Simulation summary

Y<sub>2</sub>Cu<sub>4</sub>Sb<sub>5</sub> (space group I4/mmm, tetragonal) by DFT-r2SCAN → cell length a 4.298 Å, c 25.69 Å, density ρ 7.284 g/cm3, average distance from each atom to its closest neighbor 2.793 Å
ordered W<sub>0.25</sub>Mo<sub>0.75</sub>S<sub>1.5</sub>Se<sub>0.5</sub> (space group Imm2, orthorhombic), at 0.5 GPa by r2SCAN+D3(BJ) → cell length a 3.199 Å, lattice parameter b 24.88 Å, c 5.535 Å, density ρ 6.197 g/cm3, average distance from each atom to its closest neighbor 2.419 Å, minimum distance from Se to its nearest neighbors 2.516 Å
CoZn<sub>6</sub>Pd (space group P4/mmm, tetragonal) by DFT-r2SCAN → cell length a 3.763 Å, c 7.457 Å, density ρ 8.769 g/cm3, average distance from each atom to its closest neighbor 2.604 Å, minimum distance from Zn to its nearest neighbors 2.585 Å, d<sub>max</sub> from Zn to its first coordination shell 2.714 Å
Zr2Zn3Al3 (space group Pmmm), +0.75% biaxial strain in the (100) plane by DFT-r2SCAN → cell length a 4.033 Å, lattice parameter b 4.107 Å, c 8.105 Å, density ρ 5.684 g/cm3, average distance from each atom to its closest neighbor 2.853 Å, minimum distance from Zn to its nearest neighbors 2.846 Å
Al7PAs2Sb4 (space group R3m), at 4 GPa by DFT-HSE06 → cell length a 4.112 Å, c 70.83 Å, density ρ 4.115 g/cm3, average distance from each atom to its closest neighbor 2.479 Å, minimum distance from Al to its nearest neighbors 2.337 Å, d<sub>max</sub> from Al to its first coordination shell 2.615 Å
TiMo<sub>3</sub>Se<sub>6</sub>Te<sub>2</sub> (space group Imm2, orthorhombic) by r2SCAN+D3(BJ) → cell length a 3.391 Å, lattice parameter b 26.34 Å, c 5.918 Å, density ρ 6.691 g/cm3, average distance from each atom to its closest neighbor 2.562 Å, minimum distance from Ti to its nearest neighbors 2.537 Å
GeSe<sub>2</sub> (space group I-42d, tetragonal), -0.5% biaxial strain in the (110) plane by DFT-HSE06 → cell length a 6.012 Å, c 9.470 Å, density ρ 4.475 g/cm3, average distance from each atom to its closest neighbor 2.368 Å, minimum distance from Ge to its nearest neighbors 2.368 Å, d<sub>max</sub> from Ge to its first coordination shell 2.368 Å; vs lab value: unstrained GeSe2 (I-42d): a = 5.731, c = 9.691 Å (powder X-ray diffraction); unstrained GeSe2 (orthorhombic): density = 4.345 g/cm³
Ga<sub>2</sub>B<sub>2</sub>N<sub>3</sub>As (space group P3m1, trigonal) by r2SCAN+rVV10 → cell length a 2.626 Å, c 16.99 Å, density ρ 4.551 g/cm3, average distance from each atom to its closest neighbor 1.873 Å
ordered Cu<sub>2</sub>Zn<sub>0.5</sub>Cd<sub>0.5</sub>SnS<sub>4</sub> (space group C2, monoclinic), +1% biaxial strain in the (001) plane by DFT-HSE06 → cell length a 7.849 Å, lattice parameter b 11.15 Å, c 7.725 Å, density ρ 4.548 g/cm3, average distance from each atom to its closest neighbor 2.367 Å, minimum distance from Sn to its nearest neighbors 2.414 Å
Ag<sub>9</sub>Li (space group Pmmm, orthorhombic) by DFT-r2SCAN (remark: doubtful: the k-mesh, or the interpolation on it, may be too coarse) → cell length a 2.923 Å, lattice parameter b 4.000 Å, c 14.59 Å
NpCuPO (space group P4/nmm) by DFT-PBEsol → cell length a 3.718 Å, c 8.058 Å, density ρ 10.36 g/cm3, average distance from each atom to its closest neighbor 2.303 Å, minimum distance from O to its nearest neighbors 2.268 Å, d<sub>max</sub> from O to its first coordination shell 2.268 Å; vs lab value: a = 3.773, c = 8.189 Å (100 K, diffraction)
Cs2NaSbO4 (space group I-4), at 2 GPa by DFT-HSE06 → cell length a 6.416 Å, c 8.096 Å, density ρ 4.729 g/cm3, average distance from each atom to its closest neighbor 2.225 Å, minimum distance from O to its nearest neighbors 1.882 Å, d<sub>max</sub> from O to its first coordination shell 1.882 Å
LaSb (space group P4/mmm, tetragonal) by DFT-PBEsol → cell length a 3.880 Å, c 3.947 Å, density ρ 7.284 g/cm3, average distance from each atom to its closest neighbor 3.380 Å, minimum nearest-neighbour distance for La 3.380 Å
HfPt<sub>3</sub>S<sub>4</sub>Se<sub>4</sub> (space group P3m1, trigonal), at 1 GPa by r2SCAN+D3(BJ) → cell length a 3.642 Å, c 21.27 Å, density ρ 8.209 g/cm3, average distance from each atom to its closest neighbor 2.482 Å, average distance from the Hf site to its 6 nearest neighbors 2.538 Å
CoPtCu<sub>5</sub> (space group R3m, rhombohedral), +2.4% biaxial strain in the (0001) plane by DFT-r2SCAN → cell length a 2.653 Å, c 43.22 Å, density ρ 10.81 g/cm3, average distance from each atom to its closest neighbor 2.535 Å, minimum distance from Co to its nearest neighbors 2.536 Å, d<sub>max</sub> from Co to its first coordination shell 2.653 Å
RbAlP (space group C2/m, monoclinic), -0.8% uniaxial strain along [010] by DFT-HSE06 → cell length a 10.70 Å, lattice parameter b 3.924 Å, c 8.467 Å, density ρ 3.071 g/cm3, average distance from each atom to its closest neighbor 2.688 Å, minimum distance from Rb to its nearest neighbors 3.193 Å
SiTe (space group Cm) by rVV10 → cell length a 5.043 Å, lattice parameter b 13.57 Å, c 4.123 Å, density ρ 4.153 g/cm3, average distance from each atom to its closest neighbor 2.478 Å, cell angle beta (conventional cell) 118.1 °
V<sub>3</sub>GaN (space group Cmcm, orthorhombic) by DFT-r2SCAN → cell length a 2.965 Å, lattice parameter b 10.14 Å, c 7.819 Å, density ρ 6.687 g/cm3, average distance from each atom to its closest neighbor 2.103 Å
C<sub>9</sub>H<sub>9</sub>NO<sub>2</sub> (space group P-1, triclinic), -2.4% biaxial strain in the (001) plane by HSE06+D3 → cell length a 7.120 Å, lattice parameter b 7.927 Å, c 8.320 Å, density ρ 1.474 g/cm3, average distance from each atom to its closest neighbor 1.132 Å, minimum distance from N to its nearest neighbors 1.010 Å
WMo3VC5 (space group Amm2), -1% uniaxial strain along [001] by DFT-r2SCAN → cell length a 2.806 Å, lattice parameter b 2.912 Å, c 24.79 Å, density ρ 9.554 g/cm3, average distance from each atom to its closest neighbor 2.168 Å, minimum distance from W to its nearest neighbors 2.181 Å
Sc<sub>4</sub>AsS<sub>4</sub> (space group I4/m, tetragonal) by DFT-r2SCAN → cell length a 8.363 Å, c 5.227 Å, density ρ 3.479 g/cm3, average distance from each atom to its closest neighbor 2.596 Å
CdSnSeTe (space group P3m1, trigonal) by r2SCAN+rVV10 → cell length a 4.277 Å, c 16.31 Å, density ρ 5.627 g/cm3, average distance from each atom to its closest neighbor 2.772 Å
CrSn2O6 (space group P42/mnm), -1.6% uniaxial strain along [110] by DFT-r2SCAN → cell length a 4.603 Å, c 9.454 Å, density ρ 6.390 g/cm3, average distance from each atom to its closest neighbor 1.942 Å, minimum distance from O to its nearest neighbors 1.882 Å, d<sub>max</sub> from O to its first coordination shell 2.096 Å
C<sub>9</sub>H<sub>11</sub>ClN<sub>2</sub>O (space group P-1, triclinic), at 1 GPa by HSE06+D3 → cell length a 6.878 Å, lattice parameter b 8.724 Å, c 8.694 Å, density ρ 1.473 g/cm3, average distance from each atom to its closest neighbor 1.126 Å, minimum distance from O to its nearest neighbors 0.978 Å; vs lab value: C9H11ClN2O (P-1): a = 7.275, b = 8.882, c = 9.323 Å (single crystal, 293 K, single-crystal X-ray diffraction, on the paper's own axes)
Ag<sub>5</sub>Li<sub>3</sub> (space group P4/mmm, tetragonal), -0.5% biaxial strain in the (110) plane by DFT-r2SCAN → cell length a 2.897 Å, c 16.65 Å, density ρ 6.660 g/cm3, average distance from each atom to its closest neighbor 2.819 Å, minimum distance from Ag to its nearest neighbors 2.745 Å, d<sub>max</sub> from Ag to its first coordination shell 2.918 Å
CrRu<sub>2</sub>MgZn (space group Pmmn, orthorhombic), +1.5% biaxial strain in the (100) plane by DFT-r2SCAN → cell length a 2.913 Å, lattice parameter b 16.43 Å, c 5.947 Å, density ρ 8.025 g/cm3, average distance from each atom to its closest neighbor 2.578 Å, minimum distance from Cr to its nearest neighbors 2.508 Å
β-PbO (space group Pbcm) by r2SCAN+rVV10 → cell length a 5.917 Å, lattice parameter b 5.501 Å, c 4.721 Å, density ρ 9.646 g/cm3, average distance from each atom to its closest neighbor 2.234 Å, minimum distance from O to its nearest neighbors 2.234 Å; vs lab value: a = 5.891, b = 5.489, c = 4.775 Å (diffraction, on the paper's own axes), density = 9.641 g/cm³ (massicot, 300 K, X-ray cell volume)
CH<sub>3</sub>F<sub>2</sub>NOS (space group P-1, triclinic) by r2SCAN+D3(BJ) → cell length a 5.079 Å, lattice parameter b 6.195 Å, c 6.910 Å, density ρ 1.916 g/cm3, average distance from each atom to its closest neighbor 1.310 Å, minimum distance from O to its nearest neighbors 1.415 Å; vs lab value: a = 5.22, b = 6.383, c = 7.041 Å (single crystal, 140 K, single-crystal X-ray diffraction, on the paper's own axes)
Rb<sub>2</sub>NbBr<sub>6</sub> (space group Fm-3m, cubic) by DFT-r2SCAN → cell length a 10.60 Å, density ρ 4.140 g/cm3, average distance from each atom to its closest neighbor 2.836 Å
y-Y<sub>2</sub>Si<sub>2</sub>O<sub>7</sub>, -2% biaxial strain in the (001) plane by DFT-r2SCAN → cell length a 4.941 Å, lattice parameter b 7.912 Å, c 7.465 Å, density ρ 4.170 g/cm3, average distance from each atom to its closest neighbor 1.723 Å, minimum distance from O to its nearest neighbors 1.600 Å; vs lab value: Y2Si2O7 (P21/m): a = 5.036, b = 8.065, c = 7.327 Å (single crystal, single-crystal X-ray diffraction, on the paper's own axes); unstrained Y2Si2O7 (phase not stated): density = 4.06 g/cm³
Cu<sub>2</sub>ZnGeSTe<sub>3</sub> (space group Amm2, orthorhombic), at 1.5 GPa by DFT-r2SCAN → cell length a 8.306 Å, lattice parameter b 8.195 Å, c 11.45 Å, density ρ 5.796 g/cm3, average distance from each atom to its closest neighbor 2.386 Å, minimum distance from S to its nearest neighbors 2.240 Å
TiNi2Si3 (space group R3m) by DFT-r2SCAN → cell length a 3.834 Å, c 19.27 Å, density ρ 5.067 g/cm3, average distance from each atom to its closest neighbor 2.342 Å, minimum distance from Si to its nearest neighbors 2.315 Å, d<sub>max</sub> from Si to its first coordination shell 2.751 Å